DFT results

When K₂ZnGe₃ in No. 191 (non-spin-polarized) is calculated with r2SCAN meta-GGA, the density is 3.63 g/cm^3 and the total DOS at the Fermi energy is 0.233 per eV per atom.

When Sr₃Rh₂O₇ in No. 139 is calculated with r2SCAN meta-GGA, the density is 6.16 g/cm^3, the energy relative to competing phases is 36 meV per atom, the crystal binding energy relative to isolated atoms is 5.04 eV atom⁻¹ and the total DOS at the Fermi energy is 0.39 per eV per atom.

When CaFe2O4 (Pnma) is measured, the ordered moment is 4 μB (for Fe, 4.2 K). When CaFe2O4 in P21/m is calculated with r2SCAN+U+rVV10, the maximum magnetic moment on an individual atom is 4.00 μB, the saturation magnetization is 0.00 T and the energy gain of the FM state over the most stable alternative spin configuration is -2 meV per magnetic atom.

When ThRh₂Si in No. 63 is calculated with r2SCAN meta-GGA, the net magnetic moment μ is 0.0 μ_B/atom.

When Yb₂Ta₂WGe₄ in No. 14 is calculated with r2SCAN meta-GGA, the ΔHf is -0.5 eV atom⁻¹.

When Mg₂BeTeF₄ in No. 122 is calculated with DFT (PBE), the density is 2.40 g/cm^3, the energy relative to competing phases is 68 meV per atom and the crystal binding energy relative to isolated atoms is 4.42 eV atom⁻¹.

We ran r2SCAN+rVV10 on Cs₂FeCrS₄ in No. 12 and found that its atomic volume is 29 Å^3/atom.

We ran rev-vdW-DF2 on SnH₄ in No. 164 and found that its atomic volume is 18 Å^3/atom.

We ran r2SCAN meta-GGA on ThRuAl₂ in No. 63 and found that its atomic volume is 20 Å^3/atom.

We ran r2SCAN meta-GGA on Rb₂CO₂(C₂O₄) in No. 10 and found that its density is 2.78 g/cm^3 and its crystal binding energy relative to isolated atoms is 5.32 eV atom⁻¹.

We ran HSE06 hybrid DFT on LaRhS₃ in No. 62 and found that its net magnetic moment μ is 0.0 μ_B/atom.

We ran r2SCAN+U on CoAs2O4 in P42/mbc and found that its atomic volume is 14 Å^3/atom.

We ran the learned potential PET-OMATPES, at its own relaxed structure and not DFT's on MgFeGe in No. 62 and found that its volume after relaxation with a machine learning potential is 16.00 Å^3/atom, its MLIP formation energy (MLIP-relaxed structures) is -0.092 eV atom⁻¹ and its energy relative to competing phases from a machine-learning potential at its own optimized geometries is 114 meV per atom.

We ran DD-r2SCANH with spin-orbit coupling on Cs₂LiScI₆ in No. 166 and found that its bandgap difference (lowest direct − fundamental, DD-r2SCANH) is 0.00 eV.

We ran r2SCAN meta-GGA on NiCdSb₂ in No. 164 (non-spin-polarized) and found that its atomic volume is 22 Å^3/atom.

When Y₂SiBr₂ in No. 166 is calculated with r2SCAN+rVV10, the atomic volume is 29 Å^3/atom.

In experiments on InBr (Cmcm), the volume is 32.67 Å³/atom (diffraction). When InBr in Cmcm is calculated with HSEsol, the atomic volume is 31 Å^3/atom.

We ran r2SCAN+U, with Gd³⁺ and U = 5 eV on orthorhombic GdScO₃ (U: 5, valence: 3) and found that its band gap calculated using r²SCAN+U with explicit 4f electrons is 4.93 eV.

We ran r2SCAN meta-GGA on RbRuO₃ in No. 148 and found that its density is 4.95 g/cm^3 and its crystal binding energy relative to isolated atoms is 4.41 eV atom⁻¹.

When Mg₂NBr in No. 166 is calculated with r2SCAN meta-GGA, the atomic volume is 15 Å^3/atom.

As measured, BiVO4 (pucherite, Pbcn) has a density of 6.57 g/cm³ (calculated from X-ray cell). We ran DFT (PBE) on tetragonal scheelite BiVO₄ in No. 88 and found that its density is 6.84 g/cm^3, its energy relative to competing phases is 23 meV per atom and its crystal binding energy relative to isolated atoms is 5.36 eV atom⁻¹.

When TiMnB in No. 62 is calculated with r2SCAN meta-GGA, the net magnetic moment μ is 0.0 μ_B/atom.

When RbSrBi in Pnma is calculated with r2SCAN meta-GGA, the density is 4.78 g/cm^3, the energy relative to competing phases is -51 meV per atom and the crystal binding energy relative to isolated atoms is 2.49 eV atom⁻¹.

We ran r2SCAN+D4 on Nb2I7Br in Cc and found that its net magnetic moment μ is 0.0 μ_B/atom.